{"compound": "monoclinic Ca3AsP", "space_group": "P2_1/c", "method": "HSE06", "calculated Eg (direct) [eV]": 1.47}
{"compound": "tetragonal HfSiO4", "space_group": "I4_1/amd", "method": "HSE06", "calculated Eg (direct) [eV]": 7.61, "calculated band gap with SOC [eV]": 7.24, "crystal density [g/cm³]": 6.94, "E_compound − E_competing phases [meV per atom]": -22, "experimental value": "density = 7 g/cm³ (tetragonal, 298 K); HfSiO4 (amorphous): band gap = 6.0 eV"}
{"compound": "Zn3In2Te6", "space_group": "R3", "method": "HSE06", "calculated Eg (direct) [eV]": 1.56, "calculated band gap with SOC [eV]": 1.24}
{"compound": "Ge2SeS", "space_group": "Pmc21", "method": "HSE06", "calculated Eg (direct) [eV]": 1.60, "calculated band gap with SOC [eV]": 1.53, "experimental value": "Ge2SeS (alloy, Pnma): smallest direct gap = 1.38 eV (polarised absorption and photoreflectance), band gap = 1.38 eV (polarised absorption and photoreflectance)"}